Computed values

At the r2SCAN meta-GGA level, InPd$_2$Zn (Fm$\bar{3}$m) (remark: without LO-TO splitting) shows a highest Γ-point phonon frequency of 172 cm^-1.
At the GAM level, Al$_3$Ga$_2$InN$_6$ (P3m1) (remark: doubtful: it includes the strain energy of another functional's geometry) shows a formation enthalpy of -0.25 eV/atom.
At the r2SCAN meta-GGA level, Al$_6$NbPt$_3$Ta$_2$ (Cmmm) (remark: doubtful: the cell and its end members may not have kept one structure) shows a ΔE$_{mix}$ vs. P4/mmm NbPtAl$_2$ and P4/mmm TaPtAl$_2$ of 1.173 meV/atom.
At the r2SCAN meta-GGA level, InKS (P2$_1$/m) shows a lattice parameter a of 6.108 Å, a b lattice parameter of 4.426 Å, a unit-cell edge length c of 7.398 Å, a mass density of 3.380 g cm⁻³, a mean NN distance of 2.825 Å and an angle β between the conventional lattice vectors a and c of 114.0 deg.
At the PET-OMat-S (machine-learned potential) level, BaLaSn$_2$Zn$_2$ (P$\bar{3}$m1) (remark: without LO-TO splitting) shows a highest Γ-point phonon frequency of 177 cm^-1.
According to DFT (PBEsol), NiAs-type ScTe (remark: doubtful) has an average Fermi velocity of 3.109 10⁵ m/s.
At the r2SCAN meta-GGA level, BaZn$_3$ (P4/mmm) (remark: doubtful) shows an average Fermi velocity of 5.565 10⁵ m/s.
According to vdW-DF2, Cs$_2$H$_4$Sr (I4/mmm) has a formation enthalpy of -0.48 eV/atom.
According to PBEsol on HSE06 bands + SOC, Mg$_2$N$_2$Zn (I4/mmm) has an in-plane (ab) hole mobility at 300 K of 31.21 cm²/Vs, a hole mobility μ$_h$ along [001] at 300 K of 21.51 cm²/Vs, a mean μ$_p$ within the strained plane at T = 300 K of 26.36 cm²/Vs and a p-type carrier mobility at 300 K, perpendicular to the plane of applied strain of 31.21 cm²/Vs.
In the lab, Mg0.5Zn0.5O (alloy, P63mc) shows a band gap of 4.5 eV (film). At the DD-RSH-CAM level, ordered Mg$_{0.5}$Zn$_{0.5}$O (C2/c) shows a theoretical smallest valence-to-conduction band gap at the same k-point of 5.510 eV.
According to HSE06+D3(BJ), Zr3SeTe5 (P3m1) (-1.6% biaxial strain in the (0001) plane) has a V/N of 26.4 Å3/atom.
At the PET-OMat-S (machine-learned potential) level, AsGa$_4$P$_2$Sb (P3m1) (-2% uniaxial strain along [1-100]) shows a V/N of 23.5 Å3/atom.
At the HSE06 hybrid DFT level, W2CoNi (Pmm2) (on the lattice of W2RuNi) shows a theoretical bandgap of 0.00 eV.
According to SevenNet-0 (machine-learned potential), ordered Ba$_2$Mg$_{0.5}$Zn$_{0.5}$ (P4/mmm) (remark: without LO-TO splitting) has a highest Γ-point phonon frequency of 148 cm^-1.
According to GLLB-SC, Ba$_2$HfS$_2$Se$_2$ (I4/mmm) (+1.2% biaxial strain in the (001) plane) has a theoretical bandgap of 1.78 eV.
According to DFT (PBEsol), BeAg2PbTe3Se (P1) has a formation enthalpy of -0.13 eV/atom.
According to DFT (PBEsol), NaCaIrH6 (F-43m) has a lowest optical-branch frequency at the BZ center (negative for an imaginary mode) of 164.4 cm^-1, an average ε$_∞$ of 4.065, an isotropically averaged refractive index n(λ → ∞) of 2.016 and a birefringence (n$_e$ − n$_o$) of 0.000.
At the PET-OMat-S (machine-learned potential) level, Fe$_3$Ga$_2$Ni$_3$ (Fmmm) (remark: doubtful: it relaxed to a cell whose proportions differ from the given one's by over 8%) shows a bulk modulus of 141 GPa.
According to MS2, As$_2$Mg (Pna2$_1$) has a V/N of 26.8 Å3/atom.
At the PBEsol on HSE06 bands + SOC level, SnSr$_2$ (Fm$\bar{3}$m) (at 2 GPa) shows a direction-averaged μ$_e$ at 300 K of 74.31 cm²/Vs and a 300 K hole mobility μ$_p$, avg. over crystal directions of 24.69 cm²/Vs.
At the r²SCAN+rVV10 level, GeSiC (Imm2) (+3% uniaxial strain along [100], other dimensions held) shows a DOS near E$_F$ (about ±0.2 eV) of 0.020 states/eV per atom, an energy difference ΔE with respect to the unstrained lattice of 11.24 meV/atom and a σ (uniaxial, tension positive) of 8.299 GPa.
According to GAM, FeMn$_2$Ti$_3$ (P4/mmm) (+3% biaxial strain in the (001) plane) (remark: doubtful) has a V/N of 15.1 Å3/atom.
At the PET-OMAD-S (machine-learned potential) level, In$_2$LiSbTe$_2$ (I$\bar{4}$m2) (-1.5% biaxial strain in the (110) plane) (remark: without LO-TO splitting) shows a highest Γ-point phonon frequency of 347 cm^-1.
According to SOGGA11, NiAg3In2 (Pm) (on the lattice of AuAg3In2) has a theoretical bandgap of 0.00 eV.